Calculated properties

Compound; Symmetry; Theory; Remark; Result; experiment
In3AlP4; P-43m; HSE06; -; theoretical smallest direct gap 2.08 eV; In3AlP4 (alloy, P63mc): band gap = 2.05 eV (nanostructure, 300 K, cathodoluminescence)
In2Al4O9; P-3c1; HSE06; -; theoretical smallest direct gap 5.15 eV; -
Bi3SmO6; R3; HSE06; 4f levels left out; "theoretical smallest direct gap 3.53 eV; theoretical band gap including spin-orbit coupling 2.98 eV"; -
Hf2MnMgO6; R3; r2SCAN+U; -; theoretical smallest direct gap 4.17 eV; -
PbK2Te2; Cmc2_1; HSE06; -; "theoretical smallest direct gap 1.70 eV; theoretical band gap including spin-orbit coupling 1.08 eV"; -
Pb2Te3; C2/c; HSE06; -; theoretical smallest direct gap 0.84 eV; -
CdAg2SiS4; I-42m; HSE06+D3; -; "theoretical smallest direct gap 2.37 eV; theoretical band gap including spin-orbit coupling 2.22 eV; ρ 4.68 g/cm3; energy relative to competing phases 14 meV per atom"; CdAg2SiS4 (Pmn21): band gap = 2.56 eV (powder, diffuse reflectance)
calcite-type indium orthoborate; -; HSE06; -; theoretical smallest direct gap 5.28 eV; -